DFT results

r2SCAN predicts that Y₅PdGe₂ [Cmcm] has a calculated band gap of 0.00 eV.

r2SCAN+D4 gives GeSeS [C2/c] an elastic shear modulus of 9 GPa and a Young modulus of 23 GPa.

G0W0 with spin-orbit coupling gives BaAgPoF [P4/nmm] a calculated band gap of 1.38 eV.

r2SCAN+rVV10, for its lowest face gives RbY₂₁Ni₁₄Si₁₄Cl₁₄ [P3̄] a surface energy of 0.10 J m-2 and a work function Φ of 2.80 eV.

r2SCAN+rVV10 predicts that Y6Mg3O2N2Se6F2 [P-1] has a ρ of 5.06 g/cc, an energy above the lowest-energy combination of other phases of 7 meV/atom and an E_coh of 5.65 eV/atom.

HSE06 predicts that S4O11 [P21] has a calculated Eg^dir of 4.82 eV.

r2SCAN predicts that BaYPt₄ [F4̄3m] (face: (1 0 0)) (remark: with most of the surface rearranged) has an area-weighted mean surface energy from the Wulff construction of 0.91 J m-2, an equilibrium crystal shape (ECS) flatness of 1, an elongation of the crystal's equilibrium form of 1 and an E_f of a 5 nm nanoparticle of -0.761 eV/atom.

r2SCAN+rVV10 predicts that Ag₂CdSnSe₂S₂ [Pc] has a ρ of 5.38 g/cc, an energy above the lowest-energy combination of other phases of 12 meV/atom and an E_coh of 3.25 eV/atom.

r2SCAN+U gives orthorhombic Ni₄Nb₂O₉ [Pbcn] a mass loss as O₂ in the first decomposition step of 8.5 %.

When MgAl2O4 (Fd-3m) is measured, the volume is 9.42 Å³/atom (diffraction). r2SCAN gives MgAl₂O₄ [R3̄m] a V/N of 10.4 Å³ per atom.

r2SCAN gives NiRu₃Os₆Cu₆Zn₂H₂ [P3m1] a V/N of 12.1 Å³ per atom.

r2SCAN+rVV10 gives a silver interstitial (Agᵢ) in Cd₉Te₇Se₂ [P4̄m2] a volume change on inserting one Ag atom of 35.8 Å³ and a change in total magnetic moment of the cell on adding one Ag atom of 0.00 μ_B.

HSE06 predicts that H₂SiCO [P4/m] has a calculated band gap of 5.79 eV.

r2SCAN gives the (110) La₂TiVO₆ surface [P2₁/c] a surface energy σ of 1.54 J m-2.

r2SCAN+U gives KNi₂AlO₆ [R3̄] a net magnetic moment μ of 0.00 μB/atom.

r2SCAN gives Li₃Ba₄CuAs₄ [P6₃/mmc] a ρ of 4.84 g/cc, an energy above the lowest-energy combination of other phases of 14 meV/atom and an E_coh of 3.45 eV/atom.